Computed values

Compound  Space group  System  Method  Remark  Result  lab value
Lu₂ZnC  P6₃/mmc  -  r²SCAN+SOC  -  calculated energy band gap 0.00 eV  -
GaAl₃N₂P₂  P3m1  -  GGA-PBEsol  -  Hill shear modulus 51.42 GPa; Hill-averaged Young's modulus 134.1 GPa; elastic tensor component C11 178.6 GPa; elastic tensor component C12 71.79 GPa; elastic tensor component C13 75.35 GPa; elastic tensor component C33 234.4 GPa  -
CsRbThSrS₄  P2/m  -  MACE-MPA-0 (machine-learned potential)  without LO-TO splitting  highest-frequency Γ mode without LO–TO splitting 271 1/cm  -
ordered Sn₀.₂₅Ge₀.₇₅  R3m  (0001)-plane biaxial strain: +0.5%  GFN1-xTB (tight binding)  -  average volume per atom 26.3 Å³ per atom  -
purple plague (AuAl₂)  -  (001)-plane biaxial strain: +1.2%  r²SCAN-L  -  electronic DOS in a window of about ±0.2 eV centered on the Fermi energy 0.310 states/eV per atom; Fermi velocity averaged over the Fermi surface 10.61 10⁵ m/s; E_strain 1.732 meV/atom; avg. in-plane stress (+ = tension) 1.329 GPa  -
ordered Ga₀.₅Al₀.₅As  R3̄m  -  HSE  -  formation energy per atom -0.14 eV/atom  -
Zr₂N  P4₂/mnm  with the lattice vectors of Ti₂N  HSE  -  electronic DOS in a window of about ±0.2 eV centered on the Fermi energy 0.372 states/eV per atom  -
ZrRhPdAu  Pmmm  +0.8% uniaxial deformation along [010]  r²SCAN+SOC  -  average volume per atom 16.3 Å³ per atom  -
Ba2MgAgAu4Zn4  C2/m  -  GGA-PBEsol  -  electronic DOS in a window of about ±0.4 eV centered on the Fermi energy 0.425 states/eV per atom; Hill shear modulus 24.22 GPa; Hill-averaged Young's modulus 64.70 GPa; isotropic Poisson ratio (VRH) 0.336; polycrystalline longitudinal sound velocity 3.238 km/s; shear sound speed (polycrystalline) 1.611 km/s  -
ordered Sn₀.₇₅Ge₀.₂₅O₂  Cmmm  -  rigid-ion Morse (force field)  -  average volume per atom 11.3 Å³ per atom  -
LaLuO₃  P3m1  -  GGA-PBEsol  -  average volume per atom 14.3 Å³ per atom  -
Na₂RuBr₆  R3̄  -  r²SCAN  -  electronic DOS in a window of about ±0.2 eV centered on the Fermi energy 0.523 states/eV per atom; spin polarization ratio near the Fermi energy -100 %; largest on-site spin moment 1.465 μB  -
IrSb₂  Fm3̄m  -  MS0  -  calculated energy band gap 0.00 eV  IrSb2 (P21/c): band gap = 0.98 eV (polycrystal, from high-temperature transport measurements)
Tl2MnSnTe4  I-42m  -  CAM-B3LYP  -  net magnetization 0.00 μB/atom  -
PbO  Imm2  (001)-plane biaxial strain: -0.8%  B1WC  -  calculated energy band gap 2.06 eV  unstrained PbO (α, P4/nmm): band gap = 1.96 eV (direct)
AlGeSi₆  R3  with the lattice vectors of SnGeSi₆  HSEsol+SOC  -  calculated energy band gap 0.00 eV  -